Measurements on AlAs (F-43m) find a volume of 22.67 Å³/atom (diffraction).
Task: estimate the SCAN result for AlAs.
Answer: volume 22.8 Å³/atom

Q: What does PBEsol give for BAlP₂ (P3m1, No. 156)?
A: The volume is 15.8 Å³/atom.

Task: estimate the PBE result for CuGaSiO4 (Cc) (-1.5% biaxial strain in the (001) plane).
Answer: volume 11.6 Å³/atom

Task: estimate the GFN1-xTB (tight binding) result for GaB₅N₃P₃ (P6̄m2, No. 187) (external pressure of 1 GPa) (remark: doubtful: it relaxed to a cell whose proportions differ from the given one's by over 8%).
Answer: volume 12.2 Å³/atom